HSE06 run on half-Heusler IrTiSb, +2.4% [110] uniaxial strain, lateral dimensions fixed finished: theoretical band gap E_g = 1.64 eV; vs lab value: unstrained IrTiSb (F-43m): optical gap = 2.4 eV (diffuse reflectance)
HISS run on Ni₃W (P6₃/mmc), using the WIr₃ cell parameters finished: theoretical band gap E_g = 0.00 eV
HSE06 run on In₅Ga₂P₇ (Imm2) finished: theoretical band gap E_g = 1.59 eV
HSE12+SOC run on CuKH₂ (I4̄2d) finished: theoretical band gap E_g = 3.80 eV
B1WC run on LiAlO2 (P3m1) finished: theoretical band gap E_g = 7.30 eV
HLE16 run on 2H-tungsten disulphide finished: theoretical band gap E_g = 1.30 eV; vs lab value: band gap = 1.4 eV (2H, bulk, indirect)
HSE06 run on PdAuO2 (R-3m), on the lattice of PdGaO2 finished: theoretical band gap E_g = 0.00 eV
r2SCAN run on In₂Zn₂MgSe₆ (P1), +2% isotropic strain within the (100) plane finished: theoretical band gap E_g = 1.43 eV
EV93 run on cadmium orthogermanate (C2/m), using the Cd₂SnO₄ cell parameters finished: theoretical band gap E_g = 0.46 eV; vs lab value: unstrained Cd2GeO4 (amorphous): optical gap = 3.4 eV
HISS run on ZnNiLa₂ (Amm2) finished: theoretical band gap E_g = 0.00 eV
HSE06 run on Ga5P4Sb (R3m), at 6 GPa finished: theoretical band gap E_g = 0.59 eV
PBEsol run on zinc-blende CdTe (F-43m) finished: theoretical band gap E_g = 0.64 eV; vs lab value: band gap = 1.5 eV (zinc blende)
r2SCAN run on Si3Se4 (C2/m) finished: theoretical band gap E_g = 0.00 eV
HSE06 run on Na2SrPbCl6 (R3), on the lattice of Na2SrPbBr6 finished: theoretical band gap E_g = 5.43 eV
PBEsol run on Al₃InP₄ (I4̄2m) finished: theoretical band gap E_g = 1.56 eV
r2SCAN+rVV10 run on ZnIn2TiO6 (R3) finished: theoretical band gap E_g = 2.88 eV
HSE06 run on TaTiSi4 (C2/m), on the lattice of ZrTiSi4 finished: theoretical band gap E_g = 0.00 eV
HSE06 run on Cu3AsSe4 (I-42m), +4.5% shear strain between [110] and [001] (remark: doubtful) finished: theoretical band gap E_g = 0.34 eV; vs lab value: unstrained Cu3AsSe4 (I-42m): band gap = 0.88 eV (298 K)
GW (G₀W₀@HSE06) run on kesterite SnZnAg₂Te₄ finished: theoretical band gap E_g = 0.98 eV
HSE06 run on TaTi₃C₂As₂ (P3m1) finished: theoretical band gap E_g = 0.00 eV
PBEsol run on CaSr₂BaSe₄ (Cmmm), -1.5% isotropic strain within the (010) plane finished: theoretical band gap E_g = 1.76 eV
HSE06 run on CoSrO₆Br (P312), uniaxially strained by +0.5% along [0001] finished: theoretical band gap E_g = 2.86 eV
PBEsol+D3 run on SnIn₂Te₃S₂ (P1) finished: theoretical band gap E_g = 0.56 eV
HISS run on W₅Ta₃ (Im3̄m) finished: theoretical band gap E_g = 0.00 eV